We ran DFT (PBE) on the (010) facet of orthorhombic GeN<sub>2</sub>Sn (Ima2, orthorhombic) (7.8 Å thick film) and found that its ionization energy is 4.63 eV.
When rhombohedral AuInSb<sub>2</sub> (R3m, rhombohedral) is calculated with DFT (PBE), the lattice constant a is 4.540 Å, the lattice constant c is 22.20 Å, the density is 6.979 g/cm³, the mean distance to the nearest neighbour is 2.746 Å and the shortest distance between two atoms is 2.714 Å.
We ran PET-OMat-S (machine-learned potential) on tetragonal Co<sub>4</sub>Rh (I4/m, tetragonal) and found that its elastic constant C44 is 126.1 GPa, its Poisson's ratio (Hill average) is 0.257, its longitudinal speed of sound in a polycrystal is 5.134 km/s, its transverse speed of sound in a polycrystal is 2.935 km/s and its elastic Debye temperature is 428.0 K.
We ran HSE06@PBE on a 2D slab of 2H-tungsten(IV) telluride (thickness of 4 layers) and found that its computed band gap is 1.30 eV. Measurements on WTe2 (1T' monolayer, Pmn21) find a band gap of 0.06 eV (monolayer, film, ARPES).